First-principles data

Task: estimate the DFT (PBEsol) result for Fe3Co (Cmmm).
Answer: net moment 2.2 μB/atom
When Fe3Co (phase not stated) is measured, the saturation moment per atom is 2.5 μB (approximate peak value of Fe-Co alloys near this composition).

Q: What does DFT-LDA give for Sr3Cr2O8 (R-3m)?
A: The net moment is 0.2 μB/atom.
In experiments on Sr3Cr2O8 (monoclinic, orbitally ordered, C2/c), the saturation moment per atom is 0.1515 μB (single crystal, in a saturating field, 1.5 K, pulsed high-field magnetisation).

Task: estimate the HSE06 hybrid DFT result for TaMnSe5 (P21/m) (remark: not the ground state).
Answer: net moment 0.6 μB/atom

Task: estimate the DFT (PBEsol) result for Zn2Ni12CuAg (Cmmm) (-0.75% biaxial strain in the (001) plane).
Answer: net moment 0.3 μB/atom

Q: What does r2SCAN meta-GGA give for CoMgGe (P4/nmm) (on the lattice of CoGaGe)?
A: The net moment is 0.2 μB/atom.

Q: What does r2SCAN meta-GGA give for MnRh5Ag2 (I4/mmm) (remark: not the ground state)?
A: The net moment is 0.4 μB/atom.

Q: What does PBEsol+SOC give for U2CoS5 (C2/c) (+3% biaxial strain in the (001) plane)?
A: The net moment is 0.5 μB/atom.

Q: What does r2SCAN+rVV10 give for C6H6Cl6FeO9Ru2 (P-1) (at 0.5 GPa)?
A: The net moment is 0.1 μB/atom.

Task: estimate the HSE06 hybrid DFT result for Ta5VRhSb (Pmm2).
Answer: net moment 0.2 μB/atom

Q: What does MVS give for K3CeAs2S8 (P21/c) (constrained to the K3CeP2S8 lattice)?
A: The net moment is 0.1 μB/atom.

Q: What does optB86b-vdW+U+SOC give for Gd2CN2O2 (P-3m1) (+1.6% (0001) biaxial strain)?
A: The net moment is 2.0 μB/atom.

Q: What does DFT (PBEsol) give for Ca2CoAlO6 (C2/m) (constrained to the Ca2IrAlO6 lattice)?
A: The net moment is 0.2 μB/atom.

Q: What does r2SCAN meta-GGA give for Pd5Ni (C2/m) (constrained to the Pd5Au lattice)?
A: The net moment is 0.5 μB/atom.

Q: What does mBEEF give for ReRh5Ni2 (I4/mmm) (at 8 GPa)?
A: The net moment is 0.2 μB/atom.

Task: estimate the HSE06 hybrid DFT result for Sr3MnN3 (Cmcm).
Answer: net moment 0.0 μB/atom

Task: estimate the DFT (PBEsol) result for Rh3Co13 (Cmm2).
Answer: net moment 1.4 μB/atom

Task: estimate the PBEsol+U result for CuV2O6 (P-1) (-2.4% (001) biaxial strain).
Answer: net moment 0.1 μB/atom

Q: What does DFT (PBEsol) give for LaMn2Si2C (P4/mmm) (FM)?
A: The net moment is 0.1 μB/atom.

Task: estimate the OFR2 result for RbNdO2 (R-3m).
Answer: net moment 0.8 μB/atom

Task: estimate the DFT (PBEsol) result for TaCo6Cu (P4/mmm) (+1% uniaxial strain along [001]).
Answer: net moment 0.9 μB/atom

Task: estimate the HSE06 hybrid DFT result for Ca2RuO4 (Cmce).
Answer: net moment 0.3 μB/atom

Q: What does MS-B86bl give for FeRhPt (I4mm) (remark: not the ground state)?
A: The net moment is 1.2 μB/atom.

Q: What does HISS give for PuSi2 (P6/mmm) (remark: not the ground state)?
A: The net moment is 1.6 μB/atom.

Q: What does r2SCAN meta-GGA give for FeIr2Rh (I-4m2)?
A: The net moment is 0.9 μB/atom.

Task: estimate the CAM-B3LYP result for CuAs2O6 (P-1) (-2.4% uniaxial strain along [010], other dimensions held).
Answer: net moment 0.1 μB/atom

Task: estimate the DFT-LDA result for WCo5 (Cmmm).
Answer: net moment 0.6 μB/atom

Task: estimate the HSEsol result for UIr2Ge2 (I4/mmm) (+1% (001) biaxial strain) (remark: not the ground state).
Answer: net moment 0.4 μB/atom

Task: estimate the DFT (PBEsol) result for C4H14I2CoN2O6 (P21/c).
Answer: net moment 0.1 μB/atom

Q: What does PBEsol+SOC give for Mg4VO5 (I4/m) (UUD spin structure)?
A: The net moment is 0.1 μB/atom.

Q: What does PBEsol+SOC give for MnN (I4/mmm) (+2% equibiaxial strain in (001), other strain components zero)?
A: The net moment is 0.0 μB/atom.

Q: What does r2SCAN meta-GGA give for W2Ru7Co3 (Pm)?
A: The net moment is 0.3 μB/atom.

Task: estimate the TASK result for CoRh (P-3m1).
Answer: net moment 1.4 μB/atom